First-principles data

- Sr2MnMoO6 (P21/c): r2SCAN+U max. atomic moment 4.16 Bohr magnetons, volume magnetization μ0M 0.00 T, energetic preference for ferromagnetism over the lowest-lying alternative ordering -14 meV per magnetic atom; vs experiment: ordered moment = 4.17 μB (for Mn, 1.8 K, neutron powder diffraction)
- TiSn2O4 (P42/mbc): HSEsol volume per atom 14.9 Å³ per atom